Calculated properties

Calculations on cubic barium zirconate [Pm-3m] with PET-OMat, harmonic, on a structure that the potential relaxed and DFT didn't (remark: without LO-TO splitting) yield a maximum zone-center phonon frequency (no LO-TO splitting) of 467 cm-1. Experiment gives it a highest zone-centre phonon of 516 cm⁻¹ (cubic perovskite, single crystal, infrared reflectivity with Kramers-Kronig analysis).